Simulation summary

sodium vanadium oxide Na3VO4 [I-42m] by PBE (remark: without LO-TO splitting) => highest optical phonon frequency at Γ 803 cm-1
Ga7N4As3 [R3m] by r2SCAN => density of electronic states g(E) within roughly 0.4 eV on either side of the Fermi level 0.112 states/eV per atom
10H-SiC [P3m1], +2% uniaxial strain along [1-100], other dimensions held by PBE => directional harmonic mean hole mass ⟨1/mh*⟩⁻¹ 0.570 m_e, elastic strain energy 6.126 meV per atom, uniaxial stress σ (positive in tension) 9.317 GPa [measured: unstrained SiC (4H, P63mc): hole mass 1 m_e (300 K)]
Bi2Sb4Se2Te7 [C2/m], +2.4% uniaxial strain along [010] by LDA => elastic strain energy 2.966 meV per atom, uniaxial stress σ (positive in tension) 1.282 GPa
aluminum indium nitride Al3InN4 [Pm-3m] by LDA => theoretical E_gap 1.7 eV
In2Al2As3Sb [Pm] by PBEsol+D3(BJ) => formation energy per atom -0.2 eV atom⁻¹
kesterite Cu2ZnSnSe4 [I-4], +2% biaxial strain in the (001) plane by PBE => theoretical E_gap 0.0 eV [measured: unstrained Cu2ZnSnSe4 (tetragonal (kesterite or stannite), I-4): band gap 0.93 eV (300 K, spectroscopic ellipsometry)]
HT-clinoenstatite MgSiO3, -1% biaxial strain in the (010) plane by PBE (remark: doubtful) => directional harmonic mean hole mass ⟨1/mh*⟩⁻¹ 2.886 m_e